DFT results

Zr3TaC4 (Pm-3m)
functional: r2SCAN
shear modulus: 197 GPa
Young's modulus (Y): 470 GPa

Ba3Ga4O9 (No. 2)
functional: r2SCAN
shear modulus: 27 GPa
Young's modulus (Y): 72 GPa

Gd3SbO7 (Cmcm)
functional: r2SCAN
shear modulus: 89 GPa
Young's modulus (Y): 227 GPa

Y4BiS2 (No. 63)
functional: r2SCAN
shear modulus: 39 GPa
Young's modulus (Y): 101 GPa

Hf2CN (R-3m)
functional: PBEsol
shear modulus: 198 GPa
Young's modulus (Y): 476 GPa

Na6In5SnSb6 (No. 157)
functional: r2SCAN
shear modulus: 11 GPa
Young's modulus (Y): 28 GPa

SrMg2Ag4 (No. 139)
functional: r2SCAN+rVV10
shear modulus: 23 GPa
Young's modulus (Y): 62 GPa

Ag8Al7HfTe16 (I-4)
functional: PBEsol
shear modulus: 15 GPa
Young's modulus (Y): 42 GPa

Zr26NbP27 (No. 225)
functional: r2SCAN
shear modulus: 83 GPa
Young's modulus (Y): 209 GPa

BaCuBi (No. 194)
functional: r2SCAN+rVV10
shear modulus: 30 GPa
Young's modulus (Y): 73 GPa

KRhSn (No. 129)
functional: r2SCAN
shear modulus: 16 GPa
Young's modulus (Y): 39 GPa

Tl3SbO7 (No. 63)
functional: r2SCAN
shear modulus: 43 GPa
Young's modulus (Y): 118 GPa

Li4Cr3Ti3V2O16 (No. 8)
functional: r2SCAN
shear modulus: 77 GPa
Young's modulus (Y): 198 GPa

ScHf3S6 (No. 12)
functional: PBEsol
shear modulus: 52 GPa
Young's modulus (Y): 128 GPa

ZrTi5N4 (C2/m)
functional: r2SCAN
shear modulus: 120 GPa
Young's modulus (Y): 304 GPa

W6Fe6C (No. 227)
functional: r2SCAN
shear modulus: 134 GPa
Young's modulus (Y): 345 GPa

VCr2AlB4 (No. 47)
functional: r2SCAN
shear modulus: 201 GPa
Young's modulus (Y): 457 GPa

FeIr (No. 221)
functional: r2SCAN
shear modulus: 97 GPa
Young's modulus (Y): 259 GPa

Hf2CuSi2 (No. 12)
functional: r2SCAN
shear modulus: 101 GPa
Young's modulus (Y): 250 GPa

RbZnP (No. 194)
functional: r2SCAN
shear modulus: 28 GPa
Young's modulus (Y): 69 GPa

PrYO3 (No. 62)
functional: r2SCAN
shear modulus: 66 GPa
Young's modulus (Y): 172 GPa

cerium disilicate (No. 14)
functional: r2SCAN
shear modulus: 35 GPa
Young's modulus (Y): 92 GPa

Ba2SnS4 (P21/c)
functional: r2SCAN+rVV10
shear modulus: 14 GPa
Young's modulus (Y): 37 GPa

corundum-type gallium oxide
functional: r2SCAN+U
shear modulus: 104 GPa
Young's modulus (Y): 271 GPa
observed: Ga2O3 (R-3c): Young's modulus = 283.4 GPa (film, (0001) face, nanoindentation); Ga2O3 (β, C2/m): shear modulus = 88 GPa (single crystal)

Heusler Ni2MnGe
functional: r2SCAN
shear modulus: 35 GPa
Young's modulus (Y): 99 GPa

nickel orthosilicate (No. 62)
functional: r2SCAN
shear modulus: 80 GPa
Young's modulus (Y): 206 GPa
observed: shear modulus = 80.7 GPa (olivine, single crystal, 298 K, Hill average of single-crystal constants, Brillouin scattering)

BiGaTeO6 (P312)
functional: r2SCAN
shear modulus: 68 GPa
Young's modulus (Y): 178 GPa

thallium antimony telluride (No. 166)
functional: r2SCAN
shear modulus: 20 GPa
Young's modulus (Y): 50 GPa

Hf2Cr2C3 (No. 12)
functional: PBEsol
shear modulus: 144 GPa
Young's modulus (Y): 357 GPa

Ti2PtN (No. 63)
functional: PBEsol
shear modulus: 97 GPa
Young's modulus (Y): 256 GPa

D023 hafnium trialuminide
functional: r2SCAN
shear modulus: 90 GPa
Young's modulus (Y): 215 GPa

ScTe2 (No. 71)
functional: r2SCAN+rVV10
shear modulus: 29 GPa
Young's modulus (Y): 74 GPa